Computed values

Task: estimate the vdW-DF-C09 result for BaLaBiCl8 in C2.
Answer: calculated smallest direct gap 2.995 eV

Task: estimate the PBE result for Ta2AsP in Imm2 (+1.5% uniaxial strain along [010]).
Answer: strain-induced change in total energy 2.318 meV per atom and uniaxial tensile stress (negative in compression) 3.024 GPa

Task: estimate the PBE result for cubic HfO₂ in #225.
Answer: atomic volume 11.0 Å^3/atom
When HfO2 (Fm-3m) is measured, the volume is 11.15 Å³/atom (diffraction).

Q: What does PBE give for LaNaAsI in #123?
A: The calculated smallest direct gap is 0.270 eV.

Task: estimate the rigid-ion Morse (force field) result for SnTiCa₂O₆ in #123.
Answer: shear modulus (VRH average) 99.33 GPa, E_Hill 248.6 GPa, second-order elastic constant C11 301.8 GPa, second-order elastic constant C12 96.35 GPa, second-order elastic constant C13 98.91 GPa and second-order elastic constant C33 308.7 GPa

Q: What does PET-MAD-S 1.6 (machine-learned potential) give for Sb₂AlP₂As in #156?
A: The formation enthalpy is -0.07 eV/atom.

Q: What does r2SCAN give for GaIn₆SbAs₆ in #160?
A: The atomic volume is 28.6 Å^3/atom.

Task: estimate the PBE result for ordered GaAs₀.₆₂₅Sb₀.₃₇₅ in #8 (ε_[001] = +0.5%, uniaxial).
Answer: strain-induced change in total energy 0.156 meV per atom and uniaxial tensile stress (negative in compression) 0.440 GPa